DFT results

LDA predicts that PNO (P32) has a calculated minimum vertical band gap of 5.678 eV.
r²SCANh predicts that Cd3HgS3Te (Pmm2) has a calculated minimum vertical band gap of 0.956 eV.
PBEsol gives YSc2AlN4 (R-3m) (remark: doubtful: the gap is so narrow that the bands may be crossed or inverted) a calculated minimum vertical band gap of 1.168 eV.
HSE06 predicts that Ba2CdO3 (Immm) (on the lattice of Sr2CdO3) has a calculated minimum vertical band gap of 3.815 eV.
Experimentally, unstrained InP (zincblende, F-43m) has a band gap of 1.34 eV (300 K, direct). CAM-B3LYP gives zinc-blende InP (-2.25% biaxial strain in the (110) plane, other dimensions held) a calculated minimum vertical band gap of 4.014 eV.
PBE0 predicts that GeSi3 (R3m) (+1.6% biaxial strain in the (0001) plane, other dimensions held) has a calculated minimum vertical band gap of 2.145 eV.
HSE06 predicts that TlGaSSe (C2/m) (-3% uniaxial strain along [100]) has a calculated minimum vertical band gap of 1.543 eV.
When Mg3NSb (Pm-3m) is measured, the smallest direct gap is 1.3 eV (film, 295 K, optical absorption onset). TASK gives antiperovskite Mg3NSb (+1.6% biaxial strain in the (001) plane) a calculated minimum vertical band gap of 1.880 eV.